Calculations on MnZnSb2O7 (No. 5) (+1.6% uniaxial strain parallel to [010]) with SevenNet-0 (machine-learned potential) yield a volume of 15.1 Å³/atom.

Calculations on RbS4I (F-43m) with RPBE (remark: without LO-TO splitting) yield a highest zone-center phonon frequency of 241 cm-1.

With rigid-ion Morse (force field), we obtain for Mg2ZnO3 (No. 164) (-2.4% (0001) biaxial strain) an energy relative to the unstrained cell of 12.94 meV/atom and a mean in-plane stress, positive in tension of -9.610 GPa.

Calculations on InS (R3m) with PBE+D3(BJ) yield a volume of 26.2 Å³/atom. In the lab, InS (Pnnm) shows a volume of 23.29 Å³/atom (diffraction).

Calculations on tetragonal lanthanum dicarbide (No. 139) with DFT (PBE) yield a density of states within about 0.2 eV of the Fermi level of 0.350 states/eV per atom and a mean Fermi velocity of 7.088 10⁵ m/s.

Calculations on tellurium dibromide (TeBr2) (No. 136) (under 1 GPa) with PET-OMAD-S+D3(BJ) (machine-learned potential) yield a volume of 30.8 Å³/atom.

With DFT (r2SCAN), we obtain for CoNi3Si8 (No. 47) a density of states within about 0.4 eV of the Fermi level of 0.150 states/eV per atom.

Calculations on BaAg2Ga (No. 166) (+1% (0001) biaxial strain) with PET-MAD-S 1.6 (machine-learned potential) yield a volume of 26.6 Å³/atom.

With DFT (PBEsol), we obtain for wurtzite zinc sulphide a mean electron effective mass of 0.17 m_e. As measured, it has an electron mass of 0.28 m_e (experimental value quoted from Madelung's 1992 compilation).

Calculations on cubic scandium mononitride with DFT (PBEsol) yield a lattice constant a of 4.473 Å, a density of 4.377 g/cm³, a mean distance to the nearest neighbour of 2.236 Å, a shortest distance from Sc to its first shell of neighbours of 2.236 Å and a longest distance from Sc to its first shell of neighbours of 2.236 Å. In the lab, it shows a = 4.505 Å (NaCl type) and a density of 4.21 g/cm³ (cubic, theoretical density).

With DFT (PBEsol), we obtain for a sheet of WS2 a mean in-plane Young's modulus of the sheet of 148.1 N/m.

Calculations on Lu2ScTl9 (No. 164) with PET-OMAD-S (machine-learned potential) yield a volume of 24.8 Å³/atom.

Calculations on TiBiFe2O6 (No. 146) with MACE-MPA-0 (machine-learned potential) yield a bulk modulus of 124 GPa.

Calculations on Pt2Si3 (No. 194) (-1.6% (0001) biaxial strain) with DFT (PBE) yield a lattice constant a of 3.876 Å, a lattice constant c of 12.21 Å, a density of 9.921 g/cm³, a mean distance to the nearest neighbour of 2.457 Å, a shortest distance from Si to its first shell of neighbours of 2.416 Å and a longest distance from Si to its first shell of neighbours of 2.623 Å. In the lab, Pt2Si3 (P63/mmc) shows a = 3.841, c = 11.924 Å (film, X-ray diffraction).

With PW91, we obtain for Cd2HgZn2S5 (Cm) (+0.5% uniaxial strain along [010]) a calculated smallest direct gap of 1.051 eV.

Calculations on LaBiAl2O6 (No. 44) with DFT (r2SCAN) yield a volume of 11.0 Å³/atom.

With PET-OMAD-S+D3(BJ) (machine-learned potential), we obtain for Cu4TiS4 (No. 121) (-4.5% (001) biaxial strain) an energy relative to the unstrained cell of 25.80 meV/atom and a mean in-plane stress, positive in tension of -6.167 GPa.

With r²SCAN+rVV10, we obtain for AgIn (No. 166) (+3% (0001) biaxial strain) a density of states within about 0.2 eV of the Fermi level of 0.360 states/eV per atom.

With DFT (PBE), we obtain for ordered CaS0.5Se0.5 (No. 187) a calculated smallest direct gap of 2.806 eV.

With PBE+D3(BJ), we obtain for Hf2TiSe6 (No. 148) (-1.2% uniaxial strain parallel to [11-20]) an energy relative to the unstrained cell of 1.192 meV/atom and a uniaxial stress, positive in tension of -1.259 GPa.

Calculations on ordered Ta0.5Nb0.5W (No. 10) (+3% uniaxial strain parallel to [010]) with DFT (PBE) yield a volume of 17.1 Å³/atom.

With DFT (PBEsol), we obtain for Na2Si2Se5 (No. 63) (ε_biax = -2.25% in the (100) plane, all other strains zero) a mean electron effective mass of 0.66 m_e.

With DFT (PBEsol), we obtain for ordered Mg0.75Zn0.25F2 (No. 65) a volume of 11.1 Å³/atom.

With DFT (PBE), we obtain for Ca2FeNbO6 (P4/mmm) (remark: doubtful) a net magnetic moment of 0.31 μB/atom.

Calculations on ordered GeS0.5Te0.5 (No. 8) (-2.4% uniaxial strain parallel to [100]) with SevenNet-0 (machine-learned potential) (remark: doubtful: it relaxed to a cell whose proportions differ from the given one's by over 8%) yield an energy relative to the unstrained cell of 0.672 meV/atom and a uniaxial stress, positive in tension of -0.191 GPa.

With DFT (PBEsol), we obtain for TaMo (No. 166) a formation energy of 0.24 eV/atom.

With DFT (PBE), we obtain for Pt2GePb (No. 31) a calculated band gap of 0.00 eV.

With HSE06@PBE, we obtain for ordered Ge0.5Si0.5O2 (No. 13) (-1% (001) biaxial strain) a calculated band gap of 4.90 eV.

With DFT (PBE), we obtain for CdGeNSb (No. 156) a formation energy of 0.27 eV/atom.

With rev-vdW-DF2, we obtain for ordered PbS0.6Te0.4 (No. 139) a volume of 31.2 Å³/atom.

With DFT (PBEsol), we obtain for Ga4AlBP6 (Cm) a formation energy of -0.32 eV/atom.

Calculations on ordered GaP0.5As0.5 (No. 156) with DFT-LDA yield a hole mass (harmonic mean over directions) of 0.150 m_e, a shear modulus (Hill average) of 50.76 GPa, a Young's modulus (Hill average) of 126.2 GPa, an elastic constant C11 of 158.4 GPa and an elastic constant C12 of 48.76 GPa.